Computed values

crystal & space group & system & method & remark & calculated band gap E$_{g}$ [eV] & experiment \\
\hline
211 MAX phase Ta$_{2}$AlC & - & - & HSE06 hybrid DFT & - & 0.0 & band gap 0 eV (211 MAX phase, a metal, no gap) \\
ordered Sc$_{0.625}$Ga$_{0.375}$N & C222, no. 21 & - & DSH & - & 2.4 & - \\
AgCu$_{2}$PSe$_{4}$ & I$\bar{4}$2m, no. 121 & - & SCAN0 & - & 2.4 & - \\
Ti$_{3}$Ga$_{2}$ & P4/mbm, no. 127 & - & HSE06 hybrid DFT & - & 0.0 & - \\
VCo$_{2}$Si$_{3}$ & R3m, no. 160 & uniaxial strain ε = +0.5% along [0001] & r2SCAN meta-GGA & - & 0.0 & - \\
C54-TiSi$_{2}$ & - & +2.25% [100]/[001] shear strain & HSE06 hybrid DFT & - & 0.0 & unstrained TiSi2 (face-centred orthorhombic, Fddd): band gap 0 eV (a metal, no gap) \\
TiCu$_{3}$Al$_{8}$ & C222, no. 21 & at 3 gigapascals & TM & - & 0.0 & - \\
ordered Zr$_{0.5}$Ti$_{0.5}$O$_{2}$ & Pmmm, no. 47 & uniaxial strain ε = +2.4% along [010] & PBE0 & - & 4.1 & unstrained Zr0.5Ti0.5O2 (alloy, Pbcn): band gap 3.65 eV (diffuse reflectance at room temperature) \\
Sc$_{2}$HfNiCu$_{2}$Al$_{3}$ & Amm2, no. 38 & - & MS-PBEl & - & 0.0 & - \\
Cr3CP & Cmcm & spins ferromagnetic & rev-vdW-DF2 & - & 0.0 & - \\
Li$_{2}$PbGeS$_{3}$Se & Cmm2, no. 35 & ordered Cm structure with 44% unlike-atom pairs & DFT (PBEsol) & doubtful: it relaxed to a cell whose proportions differ from the given one's by over 8% & 1.8 & - \\
BaLa$_{2}$MnS$_{5}$ & I4/mcm, no. 140 & alternating spin-up and spin-down (101) planes & PBE0 & - & 3.0 & - \\